Calculated properties

Compound  Space group  Method  Volume [Å³ per atom]  measured
Al2Ge2O7  C2/c, no. 15  HSE06 hybrid DFT  11.5  volume 11.39 Å³/atom (diffraction)
GaRh2Ta  Fm-3m, no. 225  r2SCAN meta-GGA  14.9  -
Ag3Pd6Sb  P21/m, no. 11  r2SCAN meta-GGA  16.3  -
Sr3LaCo2O8  Amm2  r²SCAN+U  13.0  -
CuMg2InSe4  I-42m  HSE06 hybrid DFT  25.7  -
CdCo16Ge7O32  Cm, no. 8  HSE06 hybrid DFT  10.5  -
ScInS3  Cmc21  rev-vdW-DF2  23.3  -
AgGa15Se40  P1, no. 1  r²SCAN+rVV10  25.6  -